Computed values

At the GGA-PBEsol level, CuTa2O6 (P-421m) shows a largest on-site spin moment of 0.626 μ_B and a ΔE relative to the P42/mnm configuration of 8.599 meV atom⁻¹.
According to HSE, InMnGaCl6 (P312) (spins alternating (10-11) planes) has a largest on-site spin moment of 4.549 μ_B.
At the SCAN0 level, Cr2NiO6Ti (R3, #146) shows a largest on-site spin moment of 2.900 μ_B.
According to LDA, BiCl6MnRb (P312, #149) has a largest on-site spin moment of 4.231 μ_B, a magnetocrystalline anisotropy energy (MAE, easy axis positive) of 0.032 meV atom⁻¹, a magneto-crystalline anisotropy energy (MAE) per volume (positive values favour an easy axis) of 0.176 MJ/m³ and an orbital part of the moment on the most strongly magnetic element of 0.007 μ_B.
According to LAK, CaO4Ru (I41/a, #88) (remark: not the ground state) has a largest on-site spin moment of 1.123 μ_B.
At the HSEsol level, CoCu10Ru (Pm, #6) (remark: doubtful) shows a largest on-site spin moment of 2.289 μ_B.
At the HSE level, antifluorite Br6K2Os (-1% uniaxial strain along [111]) (remark: doubtful: the cells may be in different spin or electronic states, so their differences needn't come from the stated change) shows a largest on-site spin moment of 1.638 μ_B.
According to GGA-PBEsol, Cr2Mg2O7 (C2/m, #12) (spins 120° spiral) has a largest on-site spin moment of 0.938 μ_B and an E − E(FM start) of -0.922 meV per Cr atom.
According to HISS, Te2V (Pa-3, #205) has a largest on-site spin moment of 2.786 μ_B.
At the rVV10 level, C14H10Br4FeS9 (P-1, #2) shows a largest on-site spin moment of 3.650 μ_B.
At the HSE level, Cu3MnS2Se2 (Cmm2, #35) shows a largest on-site spin moment of 3.232 μ_B.
At the HSE06+D3(BJ) level, BaI4V (P2/m, #10) (spins parallel) shows a largest on-site spin moment of 2.689 μ_B.
At the r²SCAN level, F6MoRa (R-3m, #166) (+2% biaxial strain in the (11-20) plane, other dimensions held) shows a largest on-site spin moment of 1.708 μ_B and an avg. in-plane stress (+ = tension) of 2.023 GPa.
At the r²SCAN level, MgCd2Ni2O5 (Cm) shows a largest on-site spin moment of 1.600 μ_B.
At the HSE level, HgMn4O5 (I4/m, #87) shows a largest on-site spin moment of 4.514 μ_B.
According to LDA, FeKSe2 (C2/c, #15) has a largest on-site spin moment of 2.751 μ_B. In experiments on it, the ordered moment is 3 μB (for Fe, give or take 0.2).
At the PBEsol+SOC level, FeLaO3 (Imma, #74) shows a largest on-site spin moment of 3.651 μ_B and a maximum magnitude of the site-projected orbital moment of 0.027 μ_B. Experiment gives FeLaO3 (orthorhombic perovskite, Pnma) an ordered moment of 4.6 μB (for Fe).
According to HISS, HgMn3Se3Te (P3m1) (spins alternating (11-20) planes) has a largest on-site spin moment of 4.585 μ_B.
At the GGA-PBEsol level, BaLaNiO6Sb (Cm, #8) (at 4 GPa) shows a largest on-site spin moment of 1.538 μ_B.
According to vdW-DF-cx+U, ClCs2F5FeNa (I4mm, #107) has a largest on-site spin moment of 4.352 μ_B.
According to HISS, MnGe4S5 (I4) (on the lattice of MnGe4Se5) has a largest on-site spin moment of 4.624 μ_B.
At the GGA-PBEsol level, CuF6Sr2 (Cmce, #64) (-0.5% uniaxial strain along [100]) shows a largest on-site spin moment of 0.699 μ_B, a total energy per atom referenced to zero strain of 0.199 meV atom⁻¹ and a σ (uniaxial, tension positive) of -0.473 GPa.
According to r²SCAN, CoPt2Sc3 (P4/mmm, #123) (at 4 GPa) (remark: doubtful) has a largest on-site spin moment of 1.454 μ_B.
At the PBE+U level, Li2Mn2SnO6 (Cmce) shows a largest on-site spin moment of 3.840 μ_B.
At the r²SCAN level, AlCrHfRu (F-43m, #216) (spins up-up-down-down) shows a largest on-site spin moment of 2.829 μ_B and an E − E(FM start) of 205.3 meV per Cr atom.
According to HSE, BiNi2GaO6 (R3) (-3.6% biaxial strain in the (11-20) plane, other dimensions held) has a largest on-site spin moment of 1.665 μ_B, a total energy per atom referenced to zero strain of 34.08 meV atom⁻¹ and an avg. in-plane stress (+ = tension) of -15.59 GPa.
At the GGA-PBEsol level, Ge3MnTe4 (R-3m, #166) shows a largest on-site spin moment of 4.094 μ_B.
At the HISS level, Ti2Fe2Ir2SnAl (P-4m2) (-3% uniaxial strain along [110], other dimensions held) (remark: doubtful: the cells may be in different spin or electronic states, so their differences needn't come from the stated change) shows a largest on-site spin moment of 0.929 μ_B, a total energy per atom referenced to zero strain of 14.50 meV atom⁻¹ and a σ (uniaxial, tension positive) of -14.11 GPa.
According to HSE, NiWO4 (P2/c) (spins up-down-up-down) has a largest on-site spin moment of 1.696 μ_B and an energy relative to the FM-initialized state of -1.717 meV per Ni atom. In experiments on NiWO4 (P2/c), the ordered moment is 2.25 μB (for Ni, by neutron diffraction, on a single crystal).
According to GGA-PBEsol, HgO10V4 (Amm2, #38) (on the lattice of V4ZnO10) has a largest on-site spin moment of 0.483 μ_B.
According to GGA-PBEsol, AgGdOSe (P4/nmm, #129) has a largest on-site spin moment of 6.770 μ_B.
At the GGA-PBEsol level, F2OPu2S (P-4m2, #115) (P-4m2 order with 33% unlike pairs) shows a largest on-site spin moment of 4.527 μ_B.